Simulation summary

compound, space group, case, experimental value, theory, remark, result
SnMgO2, -, 2D sheet, -, r2SCAN meta-GGA, without LO-TO splitting, highest Γ-point phonon frequency 638 cm-1
L12 TiZn3, Pm-3m, -, a = 3.94 Å (cubic), DFT (PBE), -, cell length a 3.922 Å; mass per unit volume 6.719 g/cm^3; mean nearest-neighbour distance 2.773 Å
ZrWAl6, C2/m, "+2% biaxial strain in (001), no Poisson relaxation", -, DFT (PBEsol), -, mean nearest-neighbour distance 2.728 Å; min. W–1NN distance 2.700 Å; longest W bond length in the first coordination shell 2.940 Å
akimotoite (MgSiO3), -, biaxially strained by +3% in the (0001) plane, "unstrained MgSiO3 (enstatite, Pbca): band gap = 8.8 eV (300 K, normal-incidence specular reflectance)", DFT (PBE), -, theoretical direct band gap 5.295 eV
ordered Sc0.5In0.25Al0.25N, P2/m, -, -, MACE-MPA-0 (machine-learned potential), -, "shear modulus (VRH average) 124.3 GPa; VRH-averaged elastic modulus E 311.1 GPa; VRH Poisson's ratio 0.251; longitudinal sound speed in the polycrystalline material 8.314 km/s; speed of sound (shear waves, polycrystal) 4.794 km/s; Debye temperature from elastic constants 711.7 K"
Se, P3121, -, volume = 27.26 Å³/atom (diffraction), PBE+D3(BJ), -, mean atomic volume 24 Å³ per atom
KLaTi2O6, P4/mmm, -, -, HSE06 hybrid DFT, -, theoretical E_gap 3.3 eV
Li8ZrO6, R-3, -, -, DFT-LDA, -, theoretical E_gap 4.9 eV
Ga3P2As, I-4m2, -, -, DFT-LDA, -, theoretical E_gap 1.3 eV
HfTiSi2, P21/m, +1% biaxial strain in the (100) plane, -, DFT (PBEsol), -, mean atomic volume 16 Å³ per atom
YNbO4, P2/c, biaxially strained by -2% in the (010) plane, -, DFT (PBEsol), -, strain energy E_s 11.04 meV/atom; average of the two in-plane principal stresses (tension taken as positive) -7.226 GPa
ThOs2Si2, I4/mmm, -, -, optB88-vdW, -, D(E) averaged from about 0.2 eV below to about 0.2 eV above E_F 0.521 states/eV per atom
Rb3As5O9, P31m, using the Cs3As5O9 cell parameters, -, DFT (PBEsol), -, "lowest ω_opt(Γ) (< 0 if imaginary) 32.92 cm-1; orientationally averaged electronic relative permittivity ε_r,∞ 2.926; directionally averaged long-wavelength refractive index 1.711; extraordinary minus ordinary refractive index -0.171"
defect chalcopyrite ZnAl2Se4, -, uniaxial strain ∥ [001]: -2%, -, DFT (PBE), -, effective mass of electrons 0.19 mₑ
SrCa3Zn2P4, Amm2, -, -, DFT (PBEsol), -, theoretical direct band gap 0.258 eV
Cs2AgSbCl6, I4/mmm, -, -, LAK, -, theoretical E_gap 1.8 eV